Calculated properties

compound & symmetry & system & experiment & method & remark & computed bandgap energy [eV] \\
\hline
As2SSe2 & R-3m & -3% biaxial strain in the (0001) plane & unstrained As2SSe2 (amorphous): optical gap 1.94 eV & B1WC & - & 1.22 \\
CrRu3 & Pm-3m & - & - & PBEsol & - & 0.00 \\
Al$_{2}$In$_{5}$AsSb$_{6}$ & R3m & - & - & r2SCAN & - & 0.00 \\
Mo$_{3}$Nb$_{5}$ & Cmmm & using the V$_{5}$Mo$_{3}$ cell parameters & - & HSE06 & - & 0.00 \\
GaAl2AsN2 & P3m1 & - & - & HSE06 & - & 0.00 \\
HfZr2C2 & R-3m & on the lattice of HfTi2C2 & - & rVV10 & - & 0.00 \\
alpha-quartz SiO$_{2}$ & - & at p = 4 GPa & SiO2 (quartz, P3121) at ambient pressure: band gap 9.0 eV (approximate) & DD-RSH-CAM & - & 11.09 \\
VZnBr4 & C2/m & - & - & r²SCAN+D3(BJ) & not the ground state & 1.60 \\
GaCo$_{2}$Ru & Fm$\bar{3}$m & using the FeCo$_{2}$Ga cell parameters & - & HISS & - & 0.00 \\
MgNb2Ru3 & P4/mmm & - & - & HISS & - & 0.00 \\
AsF$_{3}$ & Pna2$_{1}$ & at p = 3 GPa & - & HSE06+D3(BJ) & - & 6.58 \\
WSi$_{3}$C$_{4}$ & Amm2 & biaxial ε$_{∥}$ = -3%, (001) plane & - & MGGAC & - & 0.00 \\
HfPdZn4 & P6/mmm & - & - & N12-SX & - & 0.00 \\
orthorhombic In$_{2}$Ba$_{2}$O$_{5}$ & - & - & optical gap 2.94 eV (at an unstated temperature, by diffuse reflectance spectroscopy, on a polycrystal) & DD-PBE0+SOC & - & 2.82 \\
TiHf$_{2}$S$_{2}$Se$_{4}$ & P$\bar{3}$m1 & - & - & r²SCAN+D3(BJ) & doubtful: the gap is so narrow that the bands may be crossed or inverted & 0.05 \\
Ba4SbTe2I & I4/mmm & - & - & PBE0+SOC & - & 1.68 \\
BeNaSb & P$\bar{6}$m2 & - & - & PBEsol & - & 0.00 \\
ordered CdSn$_{0.5}$Si$_{0.5}$As$_{2}$ & I$\bar{4}$2m & +3.6% strain along the [100] axis, no transverse cell relaxation & - & LDA & - & 0.00 \\
HfBa$_{2}$O$_{4}$ & I4/mmm & - & - & LDA & - & 3.40 \\
Pd$_{3}$Pt$_{4}$Si & I4/mmm & +2.25% shear, axes [110] and [001] & - & rev-vdW-DF2 & - & 0.00 \\
SnP & I4mm & - & - & r2SCAN & - & 0.00 \\
W$_{5}$V$_{3}$ & Im$\bar{3}$m & biaxial ε$_{∥}$ = +1.5%, (110) plane & - & HSE06 & - & 0.00 \\
ordered Ge$_{0.75}$Si$_{0.25}$ & P$\bar{3}$m1 & - & - & HSE06 & - & 0.77 \\
ordered In$_{0.2}$Ga$_{0.8}$Sb$_{0.2}$P$_{0.8}$ & Cm & - & - & PBEsol & - & 0.53 \\